First-principles data

AM05 run on NiAs-type AuSn finished: V/N = 22.8 A^3/atom; vs measured: volume = 22.35 Å³/atom (diffraction)
HSE06 run on MgHg2S3 (space group Cc, No. 9) finished: V/N = 24.8 A^3/atom
PBEsol run on TlAsP2S6 (space group P21, No. 4) finished: V/N = 23.4 A^3/atom
r2SCAN run on MgCeCu2 (space group P63/mmc, No. 194) finished: V/N = 19.1 A^3/atom
HSE12s run on ScPd2Ga4 (space group R-3m, No. 166), -2% uniaxial deformation along [11-20] finished: V/N = 16.7 A^3/atom
r2SCAN run on Zr2PtIr3Si4 (space group P-4m2) finished: V/N = 15.8 A^3/atom
r2SCAN run on Mg3SiO (space group Pm-3m, No. 221) finished: V/N = 14.5 A^3/atom
r²SCAN+rVV10 run on CO (space group F-43m) finished: V/N = 10.1 A^3/atom